Calculated properties

| compound | space group | system | expt. | functional | remark | volume [Å³/atom] |
|---|---|---|---|---|---|---|
| Rb2Sc2Bi2S | I4/mmm, tetragonal | - | - | PET-OMat-S (machine-learned potential) | - | 34.1 |
| BiGa2FeO6 | R3, rhombohedral | - | - | r2SCANh | not the ground state | 10.9 |
| RbKSnCl6 | I-4, tetragonal | - | - | r²SCAN | - | 28.8 |
| Ti2V2CN3 | Cmmm | +2.4% uniaxial strain along [001] | - | PET-OMat-S (machine-learned potential) | - | 9.4 |
| LaRuPbSi | P21/m, monoclinic | uniaxially strained by -1% along [010] | - | r²SCAN | - | 22.4 |
| Nb5Cr | Cmmm, orthorhombic | +1% (001) biaxial strain | - | PBEsol | - | 16.6 |
| Sr2YBiO2Te3 | Cm, monoclinic | +2.4% (001) biaxial strain | - | PBEsol | - | 27.9 |
| Nb2CrFe3 | P63/mmc, hexagonal | uniaxially strained by +2.4% along [0001] | - | PBEsol | - | 12.8 |
| C10H4Br2N4S4 | P21/c | at 3 GPa | C10H4Br2N4S4 (P21/c) at ambient pressure: volume 15.41 Å³/atom (296 K, diffraction) | LDA | - | 12.3 |
| ruthenium monoboride (RuB) | P-6m2, hexagonal | - | - | PBEsol | - | 9.9 |
| ordered ZnS0.5Te0.5 | I-42d, tetragonal | - | - | HSE06 | - | 24.1 |
| Mg4ZnSeTe4 | I-4m2 | - | - | AM05 | - | 31.3 |
| ordered MgSn0.75Ge0.25As2 | P1, triclinic | uniaxially strained by +1% along [001] | - | HSE06 | - | 27.0 |
| Sc4RuNi2Zn | R-3m, rhombohedral | - | - | r2SCAN+rVV10 | - | 16.3 |
| fcc Kr | Fm-3m | - | - | r2SCAN+rVV10 | - | 43.4 |
| NiIn4 | Im-3m, cubic | - | - | MS-B86bl | - | 22.9 |
| C7H4Br2O | P21, monoclinic | - | - | vdW-DF3-opt1 | - | 12.6 |
| BaAl2Zr2O8 | P-3, trigonal | - | - | LAK | - | 17.9 |
| ZrScTi2Ni8In4 | I4/mmm, tetragonal | - | - | PBEsol | - | 14.4 |
| RhLi7 | Fm-3m, cubic | - | - | PBEsol | - | 15.2 |
| NbPd2 | Immm, orthorhombic | +2.4% (001) biaxial strain | - | PBEsol | - | 15.7 |
| PbHg4S5 | I4/mmm, tetragonal | at a pressure of 2 GPa | - | PBEsol | - | 20.9 |
| Ba2Ru2O7 | Fd-3m, cubic | - | - | PBEsol | - | 13.7 |
| PdSn3 | Pmmn, orthorhombic | +0.5% (001) biaxial strain | unstrained PdSn3 (Cmce): volume 22.60 Å³/atom (diffraction) | MACE-MPA-0 (machine-learned potential) | - | 24.0 |